DFT results

We ran r2SCAN on MgGa2Se2Te2 (space group P1) and found that its average electron effective mass is 0.21 mₑ.

We ran rev-vdW-DF2 on La4Ag3Zn (space group P4/mmm, #123) and found that its ΔE_f is -0.30 eV/atom.

When copper monoxide (CuO) (space group P4_2/mmc, #131) is calculated with LDA, the DOS near E_F (about ±0.4 eV) is 0.564 states/eV per atom.

We ran SevenNet-l3i5 (machine-learned potential) on InGa2Al2N5 (space group R3m, #160) (remark: without LO-TO splitting) and found that its highest optical phonon frequency at Γ is 754 cm⁻¹.

When CuIr3 (space group Cmmm, #65) (uniaxial [100] strain of +1.2%) is calculated with r2SCAN, the DOS near E_F (about ±0.2 eV) is 1.484 states/eV per atom, the Fermi-surface average of v_F is 3.244 10⁵ m/s, the total energy per atom referenced to zero strain is 1.980 meV atom⁻¹ and the applied uniaxial stress (σ > 0 for tension) is 3.839 GPa.

When MgHgSe2 (space group P-4m2) (+2.4% biaxial strain in the (001) plane) is calculated with WC, the lowest zone-centre optic mode frequency (negative when imaginary) is 39.33 cm⁻¹.

We ran PBEsol on Ag2CdSiSe2S2 (space group Pc, #7) and found that its Voigt–Reuss–Hill shear modulus is 16.34 GPa, its VRH Young's modulus is 45.01 GPa, its Γ-point frequency of the computational cell's topmost phonon branch is 494.0 cm⁻¹, its mixing energy relative to Ag2CdSiS4 and Ag2CdSiSe4 in the Pmn21 structure is 1.038 meV atom⁻¹, its Hill-averaged Poisson ratio is 0.377 and its v_L (polycrystal) is 3.996 km s⁻¹.

When MgAgCl3 (space group P-31m) (-1.2% biaxial strain in the (11-20) plane) is calculated with r2SCAN, the total energy per atom referenced to zero strain is 0.829 meV atom⁻¹ and the avg. in-plane stress (+ = tension) is -0.487 GPa.

When W3Fe5 (space group P4/mmm, #123) is calculated with r2SCAN, the DOS near E_F (about ±0.2 eV) is 0.516 states/eV per atom, the spin polarization ratio near the Fermi energy is 15.07 % and the largest local spin magnetic moment μ_spin is 2.471 μ_B.

When rhombohedral Ba2BiTaO6 (under biaxial strain of +1% in the (10-10) plane) is calculated with HISS (remark: doubtful: the cells may differ in a second way, such as a distortion that only some of them made, so their differences needn't come from the stated change), the calculated energy gap is 4.03 eV. Experiment gives Ba2BiTaO6 (R-3) a band gap of 3.2 eV (film, 40 nm, optical absorption).

We ran PBEsol on BaMgSe2 (space group P63/mmc) and found that its V/N is 26.7 Å^3/atom.

We ran r2SCAN on CsK2RbAu2P2 (space group Pm, #6) (under biaxial strain of -1% in the (001) plane) (remark: without LO-TO splitting) and found that its highest optical phonon frequency at Γ is 309 cm⁻¹.

When Sr6SnSiO2 (space group Fm-3m, #225) is calculated with MACE-MPA-0 (machine-learned potential), the Voigt–Reuss–Hill shear modulus is 36.22 GPa, the VRH Young's modulus is 86.14 GPa, the Γ-point frequency of the computational cell's topmost phonon branch is 299.7 cm⁻¹, the Hill-averaged Poisson ratio is 0.189, the v_L (polycrystal) is 4.637 km s⁻¹ and the transverse sound velocity v_t of the polycrystalline aggregate is 2.871 km s⁻¹.

When LiMgGaO3 (space group Imm2, #44) is calculated with PBEsol, the lowest zone-centre optic mode frequency (negative when imaginary) is 217.0 cm⁻¹, the average electronic part of the relative permittivity is 3.717, the lattice thermal conductivity at 300 K, averaged over x, y and z is 13.03 W m-1 K-1, the directionally averaged lattice thermal conductivity at 300 K without isotope scattering is 13.16 W m-1 K-1 and the isotropically averaged refractive index n(λ → ∞) is 1.928.

We ran LDA on Sr2Ca2Sb2S (space group I4/mmm, #139) (remark: without LO-TO splitting) and found that its highest optical phonon frequency at Γ is 431 cm⁻¹.

We ran PET-MAD-S 1.6 (machine-learned potential) on In3AlGa2Sb6 (space group P31m, #157) and found that its ΔE_f is -0.21 eV/atom.